Computed values

## cubic Mn2CoGa (space group F-43m), under biaxial strain of +3.6% in the (001) plane
DFT (r2SCAN) results
magnetic moment: 2.0 μ_B/atom
observed: unstrained Mn2CoGa (F-43m): saturation moment per atom 0.5125 μB (polycrystal, 5 K, SQUID VSM magnetisation)